First-principles data

crystal & symmetry & system & functional & result & experiment \\
\hline
Ba₅SrZrO₈ & Immm & - & DFT (PBEsol) & volume 20 Å³ per atom & - \\
Sc6Al2N & Fm-3m & neutral Sc vacancy, 36-atom cell, from the pure elements & DFT (r2SCAN) & formation energy 1.8 eV & - \\
cadmium metavanadate (CdV₂O₆) & Amm2 & - & SG4 & volume 17 Å³ per atom & CdV2O6 (C2/m): volume 12.01 Å³/atom (diffraction) \\
Sc₈Te & P6̄2m & V_Sc⁰ center (12-fold site), calculated in a cell of 27 atoms & r2SCAN+D3(BJ)-ATM+SOC & density of states within about 0.4 eV of the Fermi level 1.114 states/eV per atom & - \\